## Ga4P2AsSb [I-42m]
r²SCAN results
remark: without LO-TO splitting
highest zone-center phonon: 338 cm-1

## kawazulite (Bi2Te2Se), -1.5% axial strain in the [1-100] direction
LDA results
remark: without LO-TO splitting
highest zone-center phonon: 153 cm-1
experiment: unstrained Bi2Te2Se (R-3m): highest zone-centre phonon 154.7 cm⁻¹ (4 K, Raman scattering)

## TaTiZn [P4/nmm]
GGA-PBEsol results
elastic constant C33: 185.3 GPa
elastic constant C44: 59.94 GPa
Drude plasma energy (mean over directions): 4.344 eV
Drude plasma energy (in the basal plane): 4.871 eV
Drude plasma energy (along c): 3.028 eV
resistivity times mean free path, ρλ (mean over directions): 10.93 10⁻¹⁶ Ω m²

## Sc2RuCd2 [I4/mmm]
r²SCAN results
volume: 19.5 Å³/atom

## PtSrO3 [Imma]
MACE-MPA-0 (machine-learned potential) results
remark: doubtful: the cell is unstable against strain in DFT
bulk modulus: 137 GPa

## ZnTi4 [I4/mmm], (100)-plane biaxial strain: +2.4%, cell clamped out of plane
GGA-PBEsol results
density of states within about 0.2 eV of the Fermi level: 1.265 states/eV per atom
energy relative to the unstrained cell: 14.61 meV/atom
mean in-plane stress, positive in tension: 5.776 GPa

## Al3Ni5 [Im-3m]
r²SCAN+rVV10 results
formation energy: -0.52 eV/atom

## PbGa2MgN4 [I-42m]
mTASK results
hole mass (harmonic mean over directions): 0.354 m_e

## Zn2NaCsP2 [P-3m1]
vdW-DF results
electron effective mass: 0.12 m_e

## zinc-blende magnesium telluride
LDA results
computed band gap: 2.39 eV
experiment: band gap 3.5 eV (quoted in the Experimental column of Table 1)

## HfAg2BaSe2S2 [C2]
HSE results
computed band gap: 1.62 eV

## ZnSc2O4 [R3m]
r²SCAN+D3(BJ) results
volume: 12.1 Å³/atom